{"compound": "B₄Sb₃As", "space_group": "P4̄3m, no. 215", "method": "DFT (r2SCAN)", "atomic volume [Å3/atom]": 17.0}
{"compound": "CaAgSCl", "space_group": "R3m, no. 160", "method": "rVV10", "atomic volume [Å3/atom]": 24.4}
{"compound": "Pb5S4Se", "space_group": "R3m", "method": "hybrid DFT (HSE06)", "atomic volume [Å3/atom]": 30.1}
{"compound": "CaAgZnSi2", "space_group": "I-4m2", "system": "+1.5% biaxial strain in the (001) plane", "method": "PET-OMat-S (machine-learned potential)", "atomic volume [Å3/atom]": 19.2}
{"compound": "Na₂GeBr₃Cl", "space_group": "Amm2, no. 38", "method": "DFT (r2SCAN)", "atomic volume [Å3/atom]": 28.6}
{"compound": "K₂PbBiSb", "space_group": "Ima2, no. 46", "method": "DFT (PBEsol)", "atomic volume [Å3/atom]": 41.6}
{"compound": "SrBiO₃", "space_group": "R3̄, no. 148", "method": "hybrid DFT (HSE06)", "atomic volume [Å3/atom]": 15.6, "observed": "SrBiO3 (P21/c): volume 15.38 Å³/atom (diffraction)"}
{"compound": "Bi₂OSe₂", "space_group": "C2/m, no. 12", "method": "MACE-MPA-0+D3(BJ) (machine-learned potential)", "atomic volume [Å3/atom]": 24.5}
{"compound": "CdZnSSe", "space_group": "P3m1, no. 156", "system": "-2.4% biaxial strain in the (0001) plane", "method": "Stillinger-Weber (force field)", "atomic volume [Å3/atom]": 23.0}
{"compound": "Ga₃In₂P₄Sb", "space_group": "Cm, no. 8", "method": "DFT-LDA", "atomic volume [Å3/atom]": 23.1}
{"compound": "CaLaRu₂Sn₂", "space_group": "P4mm, no. 99", "method": "rev-vdW-DF2", "atomic volume [Å3/atom]": 24.9}
{"compound": "RbTcF6", "space_group": "Fm-3m", "system": "+1% biaxial strain in the (110) plane", "method": "WC", "atomic volume [Å3/atom]": 25.4}
{"compound": "TiCrNiAl", "space_group": "F4̄3m, no. 216", "system": "-1.2% uniaxial strain along [001]", "method": "hybrid DFT (HSE06)", "atomic volume [Å3/atom]": 14.0}
{"compound": "Al₄As₃Sb", "space_group": "P3m1, no. 156", "method": "SG4", "atomic volume [Å3/atom]": 24.2}
{"compound": "Hf₂TaW₂N₅", "space_group": "P3m1, no. 156", "method": "OFR2", "atomic volume [Å3/atom]": 10.9}
{"compound": "Cs2CoS2F", "space_group": "P-3m1", "system": "+0.75% uniaxial strain along [0001]", "method": "DFT-LDA", "atomic volume [Å3/atom]": 20.7}